Simulation summary

formula  symmetry  observed  functional  remark  result
wurtzite LiI  -  LiI (Fm-3m): highest zone-centre phonon 144 cm⁻¹ (film, far-infrared transmission)  r2SCAN  without LO-TO splitting  top optical phonon 301 cm-1
monoclinic LaTaON$_2$  Cc  -  r2SCAN  -  energy above competing phases -89 meV/atom
trigonal Tl$_2$SiF$_6$  P$\bar{3}$m1  -  r²SCAN+rVV10  -  energy of formation -2.9 eV/atom
orthorhombic Ca$_2$Pd  Pnma  -  r2SCAN  -  density 3.36 g/cm³; energy above competing phases 38 meV/atom; cohesive energy 3.26 eV/atom; states at Fermi level 0.58 per eV per atom